DFT results

1. MoHfP2 in P-3m1: SevenNet-l3i5 (machine-learned potential) volume per atom 16.6 Å³ per atom
2. hexagonal Na2NCl in P-6m2, no. 187: GGA-PBEsol volume per atom 18.7 Å³ per atom
3. rhombohedral copper indium diselenide in R3m, no. 160, -2% uniaxial strain along [11-20]: GGA-PBEsol volume per atom 23.8 Å³ per atom [experimental value: unstrained CuInSe2 (I-42d): volume = 24.29 Å³/atom (diffraction)]
4. monoclinic Ga2GeSiO7 in Cm, no. 8: SevenNet-l3i5 (machine-learned potential) (remark: doubtful: it relaxed to a cell whose proportions differ from the given one's by over 8%) volume per atom 11.4 Å³ per atom
5. hexagonal barium chloride: PET-OMat-S+D3(BJ) (machine-learned potential) volume per atom 29.3 Å³ per atom [experimental value: BaCl2 (Fm-3m): volume = 32.95 Å³/atom (diffraction)]
6. rhombohedral strontium zinc oxysulfide in R3m, no. 160, at 4 GPa: SevenNet-0 (machine-learned potential) volume per atom 16.7 Å³ per atom
7. CaMnSnO4 in Imma: GGA-PBE volume per atom 14.1 Å³ per atom
8. tetragonal B7N6P in I-4m2, no. 119, +2.25% biaxial strain in the (001) plane: PET-OMAD-S (machine-learned potential) volume per atom 6.7 Å³ per atom